DFT results

r2SCAN predicts that cubic Sr$_2$Ge in Fm$\bar{3}$m has a net spin moment of 0.00 μ_B/atom.
r2SCAN gives tetragonal Y$_2$O$_3$ in I$\bar{4}$2d a formation energy from the elements of -3.73 eV/atom. In experiments on Y2O3 (cubic, Ia-3), the formation enthalpy is -1905 kJ/mol (thermochemical tables).
r2SCAN predicts that monoclinic BeB$_2$C$_4$ in Cm has a formation energy from the elements of -0.01 eV/atom.
r2SCAN gives a (110)-oriented surface of tetragonal SiS$_2$ in I$\bar{4}$2d a valence band maximum below the vacuum level of 7.03 eV.
r2SCAN gives trigonal Zn$_2$TiMoN$_4$ in P3m1 a calculated density of 6.53 g/cm3, an E$_{hull}$ (compound itself excluded from the hull) of 81 meV/atom, a cohesive energy per atom of 4.75 eV/atom and a DOS at E$_F$ of 0.03 per eV per atom.
r2SCAN gives CaAg4O3 in P63/mmc a calculated density of 7.55 g/cm3, an E$_{hull}$ (compound itself excluded from the hull) of 108 meV/atom, a cohesive energy per atom of 3.59 eV/atom and a DOS at E$_F$ of 0.27 per eV per atom.
r2SCAN gives monoclinic GaZrO$_4$ in P2$_1$/c a formation energy from the elements of -2.58 eV/atom.
r²SCAN+rVV10 gives orthorhombic AuRuF$_7$ in Pnma a calculated smallest valence-to-conduction band separation at the same k-point of 0.89 eV.
r²SCAN+U+rVV10 gives triclinic Cu$_3$Si$_4$O$_{10}$(OH)$_2$·H$_2$O in P1 a bulk elastic modulus of 76 GPa.
r2SCAN gives trigonal PtAs$_2$O$_6$ in P$\bar{3}$1m a formation energy from the elements of -0.94 eV/atom.
r2SCAN predicts that tetragonal Mn$_2$IrAl in P4/mmm has a max. atomic moment of 3.60 μB, a magnetization of 0.04 T, an absolute spin polarisation at the Fermi level of 59 % and an energy change from FM to the most stable non-FM ordering of -189 meV per magnetic atom.
r2SCAN gives Mn2Fe3 in Cmme a calculated density of 7.24 g/cm3, an E$_{hull}$ (compound itself excluded from the hull) of 120 meV/atom, a cohesive energy per atom of 3.97 eV/atom and a DOS at E$_F$ of 0.54 per eV per atom.
r2SCAN gives CrVBO₅ in No. 15 a bulk elastic modulus of 240 GPa.
r²SCAN+D4 gives trigonal V$_7$Se$_8$ in P$\bar{3}$m1 a formation energy from the elements of -1.04 eV/atom.
r2SCAN gives K4Ag3SnF14 in R-3m a formation energy from the elements of -2.29 eV/atom.
SCAN gives BiNbO4 in Cmc21 a volume per atom of 14.3 A^3/atom. In experiments on BiNbO4 (P-1), the volume is 13.55 Å³/atom (diffraction).